Calculated properties

- Ga2SbBi(110) surface (I-42d), 6.7 Å thick: PBE (remark: doubtful: the gap is so narrow that the bands may be crossed or inverted) calculated direct band gap 0.158 eV
- zirconium nitride chloride (R-3m), atomically thin sheet, layer count 2: HSEsol calculated direct band gap 3.209 eV [experiment: bulk ZrNCl (R-3m): smallest direct gap = 3.4 eV (at an unstated temperature, by optical absorption)]